crystal & space group & case & functional & result & experimental value \\
\hline
Te & R3̄ & at p = 2 GPa & DFT (PBEsol) & calculated band gap 0.00 eV & Te (trigonal) at ambient pressure: band gap 0.33 eV (thermal gap) \\
cubic K₂TeBr₆ & - & -1% uniaxial deformation along [001] & DFT (PBEsol) & volume 33.2 Å³/atom & unstrained K2TeBr6 (Fm-3m): volume 34.47 Å³/atom (diffraction) \\